DFT results

| formula | space group | case | measured | theory | remark | result |
|---|---|---|---|---|---|---|
| TlGaSeTe | Fmmm | under uniaxial strain of +1.6% in the [100] direction, other dimensions fixed | - | PBEsol | - | mean NN distance 2.733 angstrom; shortest Se–neighbor distance in the first coordination shell 2.461 angstrom; maximum first-shell bond length around selenium 2.461 angstrom |
| VNbCB | R3m | - | - | PET-OMAD-S (machine-learned potential) | - | elastic stiffness c44 178.0 GPa; Poisson's ratio (Voigt–Reuss–Hill average) 0.251; polycrystalline longitudinal sound velocity 8.322 km s⁻¹; transverse sound velocity v_t of the polycrystalline aggregate 4.798 km s⁻¹; Θ_D (elastic) 728.0 K |
| CuAu-I ordered InGaAs2 | P-4m2 | +1.5% biaxial strain in the (001) plane, other dimensions held | Ga0.5In0.5As (alloy, F-43m): band gap = 0.72 eV (polycrystal, 300 K, direct, n = 5e16 to 2.5e18 cm-3, photoconductivity) | r2SCAN | doubtful: the gap is so narrow that the bands may be crossed or inverted | theoretical bandgap energy 0.13 eV |
| ordered Ge₀.₅Sn₂.₅N₄ | Pm | - | - | PBEsol | - | lowest ω_opt(Γ) (< 0 if imaginary) -70.41 cm⁻¹ |
| Ga₅AlN₆ | P3m1 | - | - | PET-OMAD-S+D3(BJ) (machine-learned potential) | - | volume 11.0 Å^3/atom |
| K2TaSbO6 | P4/mmm | - | - | LDA | doubtful: the gap is so narrow that the bands may be inverted | hole effective mass m_h* harmonically averaged over directions 1.512 m0 |
| TiN | - | - | bulk modulus = 288 GPa (rock salt (B1)) | PBE | - | bulk modulus 278 GPa |
| HoMnB₃C | Pbam | - | - | PBE | - | enthalpy of formation -0.45 eV per atom |
| Ba2TiSnO6 | P4/mmm | on the lattice of Pb2TiSnO6 | - | PBEsol | - | mean NN distance 2.150 angstrom; average first-shell bond length around the Ba site 2.835 angstrom |
| alpha-Si₃N₄ | P31c | -1% (0001) biaxial strain | unstrained Si3N4 (P31c): optical gap = 5.6 eV (powder, diffuse reflectance edge) | HSE06 | - | theoretical E_g (direct) 6.359 eV |
| Pd₃Ni₄ | R3m | FM state | - | LDA | - | net magnetization 0.49 μ_B/atom |
| SnSi5C6 | Cm | -1.2% biaxial strain in the (001) plane | - | PBEsol | - | hole effective mass m_h* harmonically averaged over directions 0.744 m0; elastic strain energy 4.801 meV atom⁻¹; average in-plane normal stress (+ tensile, − compressive) -5.639 GPa |